Calculated properties

intermetallic Pt₂Ag in P2₁/m
functional: PET-MAD-S 1.6 (machine-learned potential)
volume: 15.9 Å³ per atom

HfTi3Ni4Ga2Bi2 in C2
functional: r²SCAN
volume: 17.1 Å³ per atom

intermetallic Sr₂CuAgZn in Cm
functional: BEEF-vdW
volume: 27.1 Å³ per atom

ordered KHf₀.₅Ti₀.₅S₂ in P2/m
functional: r²SCAN
volume: 21.4 Å³ per atom

GaSi₂P in I-42d
functional: PBEsol
volume: 19.9 Å³ per atom

SrAuIn in Pnma
functional: MACE-MPA-0 (machine-learned potential)
volume: 27.1 Å³ per atom

Y₂Ni₂Si (yttrium nickel silicide) in C2/m
functional: PET-OMat-S (machine-learned potential)
volume: 18.0 Å³ per atom

A15 Ti₃Pt
functional: rev-vdW-DF2
volume: 15.7 Å³ per atom
experimental value: volume 15.91 Å³/atom (diffraction)

ordered AlTe₀.₅S₀.₅ in P4/mmm
functional: r²SCAN-L
volume: 21.4 Å³ per atom

ordered In₀.₁Ga₀.₇Al₀.₂As₀.₂Sb₀.₈ in Pm
functional: r²SCAN
volume: 28.4 Å³ per atom

ZrCuAgSi₂ (zirconium copper silver silicide) in F222
functional: PBEsol
remark: doubtful: it relaxed to a cell whose proportions differ from the given one's by over 8%
volume: 15.3 Å³ per atom

ordered Fe₃Si₀.₂₅Ge₀.₇₅ in Pm-3m
functional: PBEsol
volume: 11.0 Å³ per atom

chalcopyrite zinc tin arsenide
functional: SOGGA11
volume: 25.5 Å³ per atom
experimental value: volume 25.04 Å³/atom (diffraction)

CsRbK₂PdPtTe₄ in P1
functional: PBEsol
volume: 33.9 Å³ per atom

BiAsSe in C2/m
functional: r²SCAN+D3(BJ)
volume: 27.6 Å³ per atom

Li₃TeF in Pm-3m
functional: r²SCAN
volume: 14.6 Å³ per atom

tetragonal potassium manganese fluoride in I4/mcm
functional: PBEsol
remark: not the ground state
volume: 14.5 Å³ per atom
experimental value: KMnF3 (Pm-3m): volume 14.68 Å³/atom (240 K, diffraction)

NaO₂Cl in C2/c
functional: SevenNet-0 (machine-learned potential)
volume: 16.0 Å³ per atom

ordered Rh₇Si₀.₅Ge₀.₅ in Fmm2
functional: GFN1-xTB (tight binding)
volume: 14.2 Å³ per atom

TiCoAgAl in P4mm
functional: PBEsol
volume: 14.0 Å³ per atom

B₃NPAs in Cm
functional: r²SCAN
volume: 10.9 Å³ per atom

intermetallic Ti₂CoIrRh₂ in P2/c
functional: MACE-MPA-0 (machine-learned potential)
volume: 14.1 Å³ per atom

intermetallic La₂Ni₃Au₄ in Fmmm
functional: PBEsol
volume: 17.7 Å³ per atom

ScSCl in Pmmn
functional: r²SCAN+D3(BJ)
volume: 22.9 Å³ per atom